Simulation summary

## LiCr2N2 (I4/mmm, No. 139)
r²SCAN results
formation energy: -0.64 eV per atom

## TaVN2 (P63/mmc, No. 194)
r²SCAN results
volume: 9.9 Å³ per atom

## FeCl2 (C2/m), double counting: following, kelvin: 600
PBEsol+DMFT at 600 K, paramagnetic results
gap of the paramagnet by DMFT: 3.5 eV
paramagnet's largest lasting local moment along one axis by DMFT: 3.9 μB
largest instantaneous local moment along one axis by DMFT: 3.89 μB

## TlBa2TaO6 (I4/m, No. 87)
HSE results
calculated band gap: 3.77 eV

## rutile NbO2 (P42/mnm)
a Pourbaix diagram (r2SCAN, with tabulated energies of ions and oxides) results
largest driving force to decompose in water at pH 2 from 0.9 to 1.5 V: 0.63 eV per atom

## NaOH (P63/m, No. 176)
GGA-PBE results
bulk modulus: 18 GPa

## NaLi2Cl3 (P42/mnm, No. 136), compare: mixture
PBEsol against the same mixture results
energy in PBEsol above the mixture of its competing phases: 50 meV per atom

## Pb2ZrTiO6 (P4mm)
GGA-PBE results
net magnetic moment: 0.00 μB per atom